NaZn2Mg2 [I4/mmm, No. 139] by DFT-LDA → mass density 3.270 g/cm³, mean NN distance 2.782 Å, lattice constant a 3.715 Å, lattice constant c 14.89 Å, avg. NN distance at the Mg site (5 neighbors) 2.841 Å
Ti5WC3 [Cm, No. 8], under +1.12% shear between [010] and [100] by GGA-PBEsol → density of states within about 0.2 eV of the Fermi energy 0.611 states/eV per atom, ΔE vs. the undeformed cell 0.629 meV/atom, tangential stress 1.397 GPa
CeRuPO [P4/nmm] by GGA-PBEsol → maximum local spin moment 0.411 Bohr magnetons
Sr2PbMgNb2O9 [P-3m1, No. 164] by HSE06@PBE → calculated band gap E_g 4.79 eV
CuAl2-type Ta2Ni by revPBE → density of states within about 0.2 eV of the Fermi energy 0.975 states/eV per atom
ScBiFe2O6 [R3, No. 146] by MACE-MPA-0 (machine-learned potential) (remark: not the ground state) → V/N 12.3 A^3/atom
MgZn6O7 [Cm, No. 8] by GGA-PBE → m_e* 0.17 m0
LaFeS3 [R3m, No. 160] by LAK → calculated band gap E_g 0.50 eV
MnRhNiSn [F-43m, No. 216], ε_biax = +3% in the (111) plane by GGA-PBE → density of states within about 0.2 eV of the Fermi energy 0.760 states/eV per atom, mean magnitude of the group velocity on the Fermi surface 4.041 10⁵ m/s, electron spin polarization in an energy window around E_F -31.92 %, maximum local spin moment 3.669 Bohr magnetons
GeSi2N4 [Pm, No. 6] by vdW-DF2 → calculated band gap E_g 3.75 eV
ScGaN2 [R-3m] by GGA-PBE → C13 89.95 GPa, C33 404.4 GPa, C44 73.90 GPa, VRH Poisson's ratio 0.304, polycrystalline longitudinal elastic wave velocity v_l 7.606 km/s, transverse wave speed c_T in a polycrystalline solid 4.033 km/s
ordered Sn0.5Si1.5GeC [Cm, No. 8], ε_biax = +1% in the (010) plane by GGA-PBE → lattice constant a 16.48 Å, cell length b 3.048 Å, lattice constant c 5.357 Å, mass density 4.627 g/cm³, mean NN distance 2.098 Å, shortest Ge–neighbor distance in the first coordination shell 2.515 Å
PbHfO2S [P4/mmm], at 12 GPa by GGA-PBEsol → V/N 15.7 A^3/atom
ordered GeSe0.5Te0.5 [Cm, No. 8], ε_biax = -1% in the (010) plane by GGA-PBEsol → ΔE vs. the undeformed cell 1.670 meV/atom, mean biaxial stress (tension positive) -1.057 GPa
LuGaO3 [P6_3/mmc, No. 194] by HSE06@PBE → calculated direct band gap 4.545 eV
antifluorite Mg2Sn by r²SCAN → lowest optical-branch frequency at the BZ center (negative for an imaginary mode) 194.5 cm⁻¹
orthorhombic MgSiN2 [Pna21], +1.2% uniaxial strain along [010] by HSE03 → calculated direct band gap 5.667 eV; vs experiment: MgSiN2 (Pna21): smallest direct gap = 6.35 eV (film, optical transmittance)
hexagonal ReB2 [P6_3/mmc, No. 194], pressurized to 6 GPa by PW91 → V/N 9.1 A^3/atom; vs experiment: ReB2 (P63/mmc) at ambient pressure: volume = 9.08 Å³/atom (diffraction)
FeAl [Pm-3m, No. 221], +2.4% biaxial strain in (001), no Poisson relaxation by DFT-LDA → density of states within about 0.2 eV of the Fermi energy 1.084 states/eV per atom, mean magnitude of the group velocity on the Fermi surface 3.081 10⁵ m/s, electron spin polarization in an energy window around E_F -76.18 %, maximum local spin moment 0.785 Bohr magnetons, ΔE vs. the undeformed cell 17.76 meV/atom, mean biaxial stress (tension positive) 9.606 GPa; vs experiment: unstrained FeAl (Pm-3m): ordered moment = 0 μB (for Fe)
YScAl2N4 [Pmm2, No. 25], ε_biax = -0.75% in the (100) plane by GGA-PBE → hole effective mass (harmonic mean over directions) 0.426 m0, ΔE vs. the undeformed cell 1.882 meV/atom, mean biaxial stress (tension positive) -3.548 GPa
SiGe2N4 [P2_1/m, No. 11], ε_biax = +0.5% in the (001) plane by HSE06@PBE → calculated band gap E_g 4.36 eV
In3Ga2AlP6 [Cm] by PBEsol+D3(BJ) → calculated direct band gap 0.929 eV
ordered Hf0.5Ti0.5O2 [P-42_1m, No. 113], -1% [100] uniaxial strain by rev-vdW-DF2 → calculated band gap E_g 2.24 eV; vs experiment: Hf0.5Ti0.5O2 (orthorhombic, Pbcn): optical gap = 3.42 eV (film, annealed, indirect allowed transition, XPS Hf:Ti 0.38:0.62, optical absorption)
Mg2FeVO6 [P4/mmm, No. 123] by GGA-PBE → total magnetic moment per atom 0.23 μ_B/atom